- Ni2In3Al (Cmmm): PET-OMat-S (machine-learned potential) (remark: without LO-TO splitting) highest Γ-point phonon frequency 248 cm⁻¹
- C$_{4}$Ge$_{2}$Si$_{5}$Sn (Cm): SevenNet-l3i5 (machine-learned potential) (remark: without LO-TO splitting) highest Γ-point phonon frequency 718 cm⁻¹
- Mo$_{2}$S$_{5}$Se$_{3}$W$_{2}$ (P3m1), +3.6% biaxial strain in the (0001) plane: GFN1-xTB (tight binding) (remark: doubtful: it relaxed to a cell whose proportions differ from the given one's by over 8%; without LO-TO splitting) highest Γ-point phonon frequency 412 cm⁻¹
- MnP-type nickel monosilicide: GFN1-xTB (tight binding) (remark: doubtful: it relaxed to a cell whose proportions differ from the given one's by over 8%; without LO-TO splitting) highest Γ-point phonon frequency 290 cm⁻¹ [observed: NiSi (Pnma): highest zone-centre phonon = 398 cm⁻¹ (film, Raman scattering at room temperature)]
- C15 LaNi$_{2}$, -4.5% biaxial strain in the (001) plane: PET-OMAD-S (machine-learned potential) (remark: without LO-TO splitting) highest Γ-point phonon frequency 271 cm⁻¹
- B2 YIr (Pm-3m): LDA (remark: without LO-TO splitting) highest Γ-point phonon frequency 150 cm⁻¹
- MgSe$_{2}$Zn (R3m), -1.5% uniaxial strain along [0001]: PBEsol (remark: without LO-TO splitting) highest Γ-point phonon frequency 298 cm⁻¹
- HfO$_{8}$Zr$_{3}$ (P$\bar{4}$2m): PBEsol (remark: without LO-TO splitting) highest Γ-point phonon frequency 707 cm⁻¹
- GaInSe$_{2}$ (P4/mmm), +1.5% biaxial strain in the (001) plane: PBEsol (remark: without LO-TO splitting) highest Γ-point phonon frequency 170 cm⁻¹
- tetragonal silicon disulfide: PBEsol (remark: without LO-TO splitting) highest Γ-point phonon frequency 540 cm⁻¹ [observed: SiS2 (bulk chain structure of edge-sharing tetrahedra, Ibam): highest zone-centre phonon = 630 cm⁻¹ (Raman)]
- In2GaAl2As5 (Imm2): PET-OMat-S (machine-learned potential) (remark: without LO-TO splitting) highest Γ-point phonon frequency 341 cm⁻¹
- rock salt silicon carbide, +3% biaxial strain in the (001) plane, other dimensions held: PBEsol (remark: without LO-TO splitting) highest Γ-point phonon frequency 449 cm⁻¹ [observed: unstrained SiC (3-layer polytype, F-43m): highest zone-centre phonon = 795 cm⁻¹ (Raman)]
- Ag$_{3}$Zn (Pm$\bar{3}$m): PBEsol (remark: without LO-TO splitting) highest Γ-point phonon frequency 179 cm⁻¹
- Hg$_{4}$SeTe$_{3}$ (P$\bar{4}$m2): MACE-MPA-0 (machine-learned potential) (remark: without LO-TO splitting) highest Γ-point phonon frequency 142 cm⁻¹
- 2H delafossite copper aluminum oxide, +1.2% biaxial strain in the (0001) plane: PBEsol+D3(BJ) (remark: without LO-TO splitting) highest Γ-point phonon frequency 838 cm⁻¹ [observed: unstrained CuAlO2 (delafossite, R-3m): highest zone-centre phonon = 767 cm⁻¹ (powder, Raman spectroscopy)]
- cubic inverse perovskite Ca$_{3}$GeO: PET-MAD-S 1.6 (machine-learned potential) (remark: without LO-TO splitting) highest Γ-point phonon frequency 343 cm⁻¹